First-principles data

## Nb2 O6 Sc1 (P2_1, No. 4), -1% strain applied along the [100] axis
r²SCAN results
unit-cell edge length a: 5.665 angstrom
lattice constant b: 4.798 angstrom
c lattice constant: 7.889 angstrom
theoretical density: 5.073 g/cm³
average nearest-neighbour interatomic distance: 1.987 angstrom
min. Nb–1NN distance: 1.928 angstrom

## Au3 Co1 Ni12 (P4/mmm, No. 123), constrained to the CoNi12Cu3 lattice
PET-OMat-S (machine-learned potential) results
polycrystalline shear modulus in the Voigt-Reuss-Hill approximation: 106.8 GPa
E_Hill: 286.5 GPa
elastic modulus C11: 381.8 GPa
elastic modulus C12: 264.5 GPa
elastic modulus C13: 258.3 GPa
elastic modulus C33: 384.0 GPa

## Ba4W2SO7 (C2/m)
mBEEF results
DOS within ~0.4 eV of EF: 0.326 states/eV per atom

## Ag1 Ca1 Pb2 (P4/nmm, No. 129)
PET-MAD-S 1.6 (machine-learned potential) results
elastic modulus C44: 12.12 GPa
ν_VRH: 0.349
longitudinal sound speed in the polycrystalline material: 2.592 km/s
polycrystalline transverse sound velocity: 1.247 km/s
Debye temperature from elastic constants: 139.6 K

## C7H3ClN2O2 (P-1, No. 2), +0.75% isotropic strain within the (001) plane
rVV10 results
remark: doubtful
directional harmonic mean hole mass ⟨1/mh*⟩⁻¹: 3.835 m0

## Pd2Ni (I4/mmm), spins ferromagnetic
rVV10 results
magnetic moment per atom: 0.49 μB per atom

## O4 S1 Te1 (C2/c, No. 15), pressure: 8 GPa
HSE06+BSE results
ground-state direct-exciton binding energy: 1.161 eV
lowest optically allowed excitonic transition energy: 2.774 eV
index of refraction n at a wavelength of 589 nm accounting for electron-hole attraction: 2.293

## Au1 Br2 Cs1 (P4/nmm, No. 129)
PBEsol+D3(BJ) results
atomic volume: 31.4 Å³ per atom

## Ta2VSnSe8 (P3m1)
BEEF-vdW results
magnetic moment per atom: 0.09 μB per atom

## F5 Na1 (I4_1/amd, No. 141)
HLE17 results
average electron effective mass: 0.51 m0

## Al2 As2 In3 P3 (R3m, No. 160), -3.6% isotropic strain within the (0001) plane
N12 results
directional harmonic mean hole mass ⟨1/mh*⟩⁻¹: 0.200 m0

## C6H2Cl2O4 (P2_1/c, No. 14), -2% isotropic strain within the (001) plane
HSE06+D3 results
atomic volume: 12.5 Å³ per atom
lab value: unstrained C6H2Cl2O4 (P21/c): volume = 12.31 Å³/atom (100 K, diffraction)